Crystal & Space group & System & Method & Remark & Average volume per atom [A^3/atom] & experiment \\
\hline
Ti$_2$FeCoSb$_2$ & #160 & - & DFT-r2SCAN & doubtful & 17.3 & - \\
beta2-Na2UF6 & - & - & GAM & - & 13.4 & Na2UF6 (P3): volume = 13.01 Å³/atom (diffraction) \\
NaPbSb & P63mc & - & DFT-r2SCAN & - & 32.5 & - \\
SrCuSBr & #129 & - & DFT-r2SCAN & - & 23.4 & - \\
RbKC$_2$O$_2$ & #63 & -3% strain applied along the [010] axis & DFT-HSE06 & - & 17.6 & - \\
NaBeSb & #129 & - & DFT-PBEsol & - & 21.0 & NaBeSb (P63/mmc): volume = 23.10 Å³/atom (diffraction) \\
Fe$_3$Co$_4$Ni$_5$ & #25 & - & DFT-PBEsol & - & 10.6 & - \\
Sr2MnGa2O6 & R-3m & at 5 GPa & DFT-r2SCAN & - & 13.4 & - \\
HgZn6Te7 & R3m & - & DFT-r2SCAN & - & 29.5 & - \\
CoGe2 & P42/mnm & - & DFT-HSE06 & - & 16.2 & - \\
α-CF4 & C2/c & at 4 GPa & HSE06+D3 & - & 10.5 & CF4 (C2/c) at ambient pressure: volume = 13.28 Å³/atom (diffraction) \\
In$_4$NPAs$_2$ & #156 & under 1 GPa & GFN1-xTB (tight binding) & - & 24.2 & - \\
TaPt$_6$Sn & #123 & - & DFT-HSE06 & - & 15.9 & - \\
Sc$_6$WO$_{12}$ & #148 & - & DFT-r2SCAN & - & 11.4 & volume = 11.66 Å³/atom (diffraction) \\
Sn$_2$CdS$_3$ & #139 & I4/mmm ordering & r2SCAN+D3(BJ) & - & 23.1 & - \\
TaNb2WC4 & R3m & - & DFT-HSE06 & - & 10.8 & - \\